Calculated properties

A 2D sheet of BiSrTe2F was studied in DFT-PBEsol, where its formation energy equals -1.5 eV/atom.
Within DFT-r2SCAN, RhGe (F-43m) is found to have a formation energy of -0.1 eV/atom. Experimentally, RhGe (Pnma) has a formation enthalpy of -113.8 kJ/mol, or -0.5897 eV/atom (direct synthesis calorimetry).